Calculated properties

[DFT (r2SCAN)] tetragonal RaAgO2 (space group P4/mmm, #123): V/N = 17.9 Å^3/atom
[DFT (r2SCAN)] Au2Bi (space group Fd-3m): V/N = 21.5 Å^3/atom; vs experiment: volume = 20.87 Å³/atom (diffraction)